Computed values

- PtNi4 [Immm, No. 71]: MACE-MPA-0 (machine-learned potential) formation energy per atom -0.03 eV per atom
- Hf3Zr2SSe9 [P3m1, No. 156]: r2SCANh computed band gap Eg 1.15 eV
- BiAs7Se12 [Pm]: HSE06+D3(BJ) CBM effective mass 0.30 m_0
- A15 Nb3Si, biaxially strained by -1.2% in the (111) plane: LDA mean atomic volume 15.7 Å³/atom; vs measured: unstrained Nb3Si (Pm-3m): volume = 18.79 Å³/atom (diffraction)